DFT results

Compound & Symmetry & Theory & Result & expt. \\
\hline
K2CoSi3O8 & P1 & r2SCAN+U & magnetization 0.17 T & - \\
TiVMo & P3m1 & r2SCAN & magnetization 0.11 T; degree of spin polarisation at the Fermi energy -10 % & - \\
La$_4$CoAg$_2$ & C2/m & r2SCAN & magnetization 0.058 T; degree of spin polarisation at the Fermi energy 15 % & - \\
MnGa$_2$AlSe$_6$ & C2/c & r2SCAN & magnetization 0.21 T; degree of spin polarisation at the Fermi energy 100 % & - \\
ZrTiMoO$_6$ & Pc & r2SCAN+U & magnetization 0.22 T & - \\
La$_3$MnSi$_2$ & Pnma & r2SCAN & magnetization 0.16 T; degree of spin polarisation at the Fermi energy -55 % & - \\
Cd$_2$FePuO$_6$ & R$\bar{3}$ & r2SCAN+U & magnetization 0.73 T & - \\
FeB & I4$_1$/amd & r2SCAN & magnetization 1.52 T; degree of spin polarisation at the Fermi energy -39 % & FeB (Pnma): saturation moment per atom = 0.549 μB (powder, magnetometry) \\
Mn$_2$PdTe$_6$ & P$\bar{3}$1m & r2SCAN+rVV10 & magnetization 0.33 T; degree of spin polarisation at the Fermi energy 51 % & - \\
NiPd$_3$Pt$_4$ & C2/m & r2SCAN & magnetization 0.28 T; degree of spin polarisation at the Fermi energy -22 % & - \\
TiCoSi & P2$_1$/m & r2SCAN & magnetization 0.003 T; degree of spin polarisation at the Fermi energy -6 % & - \\
SnV$_6$O$_{12}$ & R$\bar{3}$ & r2SCAN+U & magnetization 0.61 T; degree of spin polarisation at the Fermi energy 100 % & - \\
NiPd$_8$Ga$_2$ & C2/m & r2SCAN & magnetization 0.091 T; degree of spin polarisation at the Fermi energy -29 % & - \\
TiVMnCo & F$\bar{4}$3m & r2SCAN & magnetization 0.25 T; degree of spin polarisation at the Fermi energy 80 % & - \\
Sc$_3$Co & Cmcm & r2SCAN & magnetization 0.019 T; degree of spin polarisation at the Fermi energy 33 % & - \\
Fe$_2$Rh & P$\bar{3}$m1 & r2SCAN & magnetization 2.12 T; degree of spin polarisation at the Fermi energy -19 % & - \\